Calculated properties

r²SCAN run on InGa5P6 (Pmm2) finished: volume = 21 Å³ per atom
PET-OMat-S (machine-learned potential) run on ScRhNiZn (F4̄3m, no. 216) finished: volume = 15 Å³ per atom
PET-MAD-S 1.6 (machine-learned potential) run on Ir4PdAuZn6 (I4/mmm), +2% uniaxial strain along [001] finished: volume = 14 Å³ per atom
GGA-PBEsol run on alpha-YSF (P4/nmm) finished: volume = 16 Å³ per atom [experimental value: YSF (P63/mmc): volume = 19.88 Å³/atom (diffraction)]
PET-OMAD-S (machine-learned potential) run on Ag₂Pb₂S₃ (C2/m, no. 12) finished: volume = 24 Å³ per atom
GGA-PBEsol run on Mg₂CdZnTeSe₃ (Pmm2, no. 25) finished: volume = 27 Å³ per atom
PET-MAD-S 1.6 (machine-learned potential) run on Ga₃Pt₂ (P3̄m1, no. 164) finished: volume = 16 Å³ per atom [experimental value: volume = 15.95 Å³/atom (diffraction)]
r²SCAN run on Mg₃Hg₂Te₅ (R3m, no. 160), external pressure of 1 GPa finished: volume = 34 Å³ per atom